Computed values

## wurtzite MgO (P6$_3$mc, #186), +3.6% shear strain between [1-100] and [0001]
HSEsol results
computed smallest direct gap: 4.873 eV
lab value: unstrained MgO (Fm-3m): band gap 7.7 eV (direct, optical)

## O$_8$SiSnZr$_2$ (I$\bar{4}$m2, #119)
DFT-PBEsol results
computed smallest direct gap: 3.312 eV

## GaMnNi$_2$ (Fm$\bar{3}$m, #225), +1.5% uniaxial strain along [111]
DFT-PBEsol results
density of states within about 0.2 eV of the Fermi level: 0.676 states/eV per atom
mean Fermi velocity: 4.242 10⁵ m/s
spin polarisation near the Fermi level: -32.41 %
largest spin moment on one atom: 3.313 μB
energy relative to the unstrained cell: 2.306 meV/atom
uniaxial stress, positive in tension: 4.230 GPa
lab value: GaMnNi2 (Fm-3m): ordered moment 2.27 μB (for Mn, 230 K, Mn on Mn site)

## HfO$_8$Zr$_3$ (Pmmm, #47)
DFT (r2SCAN) results
hole mass (harmonic mean over directions): 1.942 m_e

## TiTaC2 (P4/mmm)
DFT-PBEsol results
formation energy: -0.86 eV per atom

## GeSi$_6$Sn (Amm2, #38), -1.6% uniaxial strain along [010]
DFT (r2SCAN) results
volume: 21.8 Å³ per atom

## HfKLaO$_6$Zr (I$\bar{4}$, #82)
HSE06@PBE results
computed smallest direct gap: 5.779 eV

## BiCaFS$_2$ (P4/nmm, #129)
DFT (r2SCAN) results
computed smallest direct gap: 1.013 eV

## VFe2Sn (Fm-3m)
WC results
remark: not the ground state
computed band gap: 0.00 eV

## GeMo3C3Sn (P3m1)
rVV10 results
formation energy: 0.35 eV per atom

## MoReSe4 (P-6m2), at 4.5 GPa
PBE+D3(BJ) results
change in volume: -6.432 %

## Mg$_2$O$_3$Zn (Immm, #71)
SevenNet-l3i5 (machine-learned potential) results
volume: 9.8 Å³ per atom

## PtSe$_4$Ta (P2/m, #10)
rev-vdW-DF2 results
volume: 23.1 Å³ per atom

## orthorhombic Sn2MnLa (Cmcm, no. 63)
DFT-PBE results
largest spin moment on one atom: 3.150 μB

## As$_2$BePb (R3m, #160)
PET-MAD-S 1.6 (machine-learned potential) results
shear modulus (Hill average): 34.38 GPa
Young's modulus (Hill average): 85.87 GPa
elastic constant C11: 105.2 GPa
elastic constant C12: 29.80 GPa
elastic constant C13: 29.92 GPa
elastic constant C33: 124.4 GPa

## CoGe$_2$Pd (P2$_1$, #4), -3% biaxial strain in the (001) plane, other dimensions held
vdW-DF-cx results
density of states within about 0.2 eV of the Fermi level: 0.510 states/eV per atom

## GeO$_8$Si$_3$ (Pmmm, #47), -1.5% uniaxial strain along [001], other dimensions held
DFT-PBE results
hole mass (harmonic mean over directions): 1.293 m_e
energy relative to the unstrained cell: 3.138 meV/atom
uniaxial stress, positive in tension: -8.107 GPa

## C$_2$GeSi$_9$ (Pm, #6), +1% uniaxial strain along [100]
DFT-PBEsol results
volume: 16.3 Å³ per atom

## NbO$_4$Ta (Cmmm, #65)
DFT-PBE results
volume: 12.0 Å³ per atom

## monoclinic ZrO2 (P21/c), -2% uniaxial strain along [001]
rigid-ion Morse (force field) results
volume: 11.6 Å³ per atom
lab value: unstrained ZrO2 (P21/c): volume 11.88 Å³/atom (diffraction)

## AlMo (Cmme, #67)
DFT (r2SCAN) results
density: 6.576 g/cm³
mean distance to the nearest neighbour: 2.665 Å
lattice constant a: 3.190 Å
lattice constant b: 4.436 Å
lattice constant c: 8.774 Å
mean distance from the Mo site to its 14 nearest neighbours: 2.889 Å

## O3-NaTiO2 (R-3m)
DFT (LDA) results
remark: doubtful: it includes the strain energy of another functional's geometry
formation energy: -2.79 eV per atom

## Ca3CTe (Pm-3m)
TPSS results
remark: doubtful
longitudinal speed of sound in a polycrystal: 5.245 km/s
transverse speed of sound in a polycrystal: 3.300 km/s
elastic Debye temperature: 367.6 K

## Sb2BiClI2 (Pmc21)
DFT (LDA) results
formation energy: -0.42 eV per atom